Calculated properties

zinc-blende AlSb; DFT (r2SCAN) (remark: without LO-TO splitting); maximum zone-center phonon frequency (no LO-TO splitting) 314 1/cm [expt.: highest zone-centre phonon 319 cm⁻¹ (infrared reststrahlen reflectivity)]
tetragonal Sr2SnRuO6 (P4/mmm); DFT-PBE (remark: doubtful); average Sn-site bond length (6 nearest neighbors) 2.034 Å
TaNb<sub>4</sub>VN<sub>6</sub> (No. 174), -1% uniaxial deformation along [1-100]; CHGNet 0.3.0 (machine-learned potential); V/N 11.3 Å³ per atom
ordered MoS<sub>1.5</sub>Se<sub>0.5</sub> (No. 25), +3.6% (010) biaxial strain, out-of-plane dimension fixed; HSE06@PBE; computed direct band gap 1.401 eV